formula; symmetry; method; result; experiment
FeZnSb2; P-3m1; r2SCAN; "N_3d(EF) of Fe in states/(eV·Fe atom) 1.09; N_3d(EF) of Zn in states/(eV·Zn atom) 0.011; N_5s(EF) of Sb in states/(eV·Sb atom) 0.048; N_5p(EF) of Sb in states/(eV·Sb atom) 0.37"; -
AuSnTe; Pca21; r²SCAN+rVV10; "reflectance at a wavelength of 450 nm 57 %; reflectance at a wavelength of 550 nm 56 %; reflectance at a wavelength of 633 nm 57 %; reflectance at a wavelength of 650 nm 57 %"; -
Na2TlYCl6; R-3; HSE06; calculated Eg 5.44 eV; -
SrMgAg2Zn2; P-3m1; r2SCAN; "hyperbolic spectral bandwidth Δ(ħω) 0.20 eV; mean imaginary part of the interband dielectric function from 800 to 2500 nm 21"; -
Ba2Pt4Zn3Sn; P-4m2; r2SCAN; "bare intraband plasma frequency ħω_p 4.35 eV; minimum principal-axis bare plasma energy ħω_p,min 2.41 eV; lowest volume plasmon energy Ep 11.59 eV; negative of the ratio of the real to the imaginary part of the permittivity at 633 nm 0.56; solar absorptance of an opaque sample 38 %; fraction of daylight transmitted by a 10-nm-thick film 35 %"; -
UCoGa5; P4/mmm; r2SCAN; ρ 8.93 g cm⁻³; density = 8.88 g/cm³ (HoGa5Co type, single crystal, X-ray density, X-ray diffraction)
Ba2PdCuSb2; P-6m2; r²SCAN+rVV10; "ε″ (interband, 3 eV) 6.1; ε″ (interband, 5 eV) 6.7"; -
Cu2Se3O6; P-1; r²SCAN+rVV10; enthalpy of formation -0.62 eV per atom; -
Y6GeSe3S2; C2/m; r2SCAN; "ε″ (interband, 0.5 eV) 20; ε″ (interband, 0.75 eV) 11; ε″ (interband, 1 eV) 14; ε″ (interband, 1.25 eV) 5.9; ε″ (interband, 1.5 eV) 3.4; ε″ (interband, 2 eV) 2.6"; -
SnTeSe4; P2/m; r²SCAN+rVV10; "ε″ (interband, 0.5 eV) 0.00; ε″ (interband, 0.75 eV) 0.32; ε″ (interband, 1 eV) 1.9; ε″ (interband, 1.25 eV) 4.7; ε″ (interband, 1.5 eV) 15; ε″ (interband, 2 eV) 11"; -
SrEuCu2Sn4; Amm2; r2SCAN; "Eu 5d orbital occupancy per atom 1.7; DOS-weighted average of E − EF over occupied Eu 5d states -2.94 eV; Eu 4f orbital occupancy per atom 6.9; DOS-weighted average of E − EF over occupied Eu 4f states -0.35 eV; Cu 3d orbital occupancy per atom 9.7; DOS-weighted average of E − EF over occupied Cu 3d states -3.38 eV"; -
W2MoAl; P42/mmc; r2SCAN; "EFG tensor eigenvalue Vzz for Al 0.42 ×10²¹ V/m²; ηQ(Al) 0.94; Al NQCC (absolute value) 1.50 MHz; Al NQR frequency ν_NQR (highest line) 0.400 MHz"; -
Na3LiPu2Se6; C2/m; r²SCAN+rVV10; "mean atoms-in-molecules (AIM) charge on Na 0.86 e; mean atoms-in-molecules (AIM) charge on Li 0.91 e; mean atoms-in-molecules (AIM) charge on Pu 1.84 e; mean atoms-in-molecules (AIM) charge on Se -1.19 e"; -
ScMgIr4Ga2; P4/mmm; r2SCAN; DOS at EF with SOC 0.18 per eV per atom; -
TlMnTiS3; Cmcm; r2SCAN; "Mn spin moment magnitude (with SOC) 3.79 μ_B; Ti spin moment magnitude (with SOC) 0.52 μ_B"; -
Ti5Ge3; P6_3/mcm; r2SCAN; mean atomic volume 16.0 Å³/atom; volume = 16.06 Å³/atom (diffraction)
potassium tetrafluorocobaltate(II); C2/m; r²SCAN+U; "average Bader volume of K 19.1 Å3; average Bader volume of Co 8.8 Å3; average Bader volume of F 15.0 Å3"; -
NaNpSe2; R-3m; r²SCAN+rVV10 shifted to the HSE06 gap; "no(589 nm) 3.11; refractive index for 589 nm light polarised parallel to the c-axis 2.42"; -
CuTiTe2; P2_1/m; r2SCAN; "N_3d(EF) of Cu in states/(eV·Cu atom) 0.046; N_3d(EF) of Ti in states/(eV·Ti atom) 0.50; N_5s(EF) of Te in states/(eV·Te atom) 0.004; N_5p(EF) of Te in states/(eV·Te atom) 0.085"; -
LaHfZn2; P4/mmm; r2SCAN; "NN Hf–Zn separation 2.83 Å; NN La–Zn separation 3.27 Å"; -
C16H12FeN8; C2/c; r²SCAN+rVV10; "linear pressure coefficient of Eg -26.4 meV/GPa; calculated volume deformation potential of the band gap aV 0.41 eV; calculated rate of change of the minimum vertical gap with the natural logarithm of volume 0.38 eV; bulk modulus 15.7 GPa"; -
Zr4InC2Bi; P-6m2; r2SCAN; "EFG tensor eigenvalue Vzz for In -29.3 ×10²¹ V/m²; ηQ(In) 0.00; In NQCC (absolute value) 548 MHz; In NQR frequency ν_NQR (highest line) 91.3 MHz; EFG tensor eigenvalue Vzz for C 0.16 ×10²¹ V/m²; ηQ(C) 0.00"; -
CsNa3Tl2I6; C2/m; r²SCAN+rVV10; "average Bader volume of Cs 38.7 Å3; average Bader volume of Na 10.6 Å3; average Bader volume of Tl 34.8 Å3; average Bader volume of I 55.0 Å3"; -
Hf2AlN; R-3m; r2SCAN; "C_abs/V of a small sphere in water (400–700 nm) 13 μm²/μm³; C_abs/V of a small sphere in water (700–1350 nm) 5.5 μm²/μm³"; -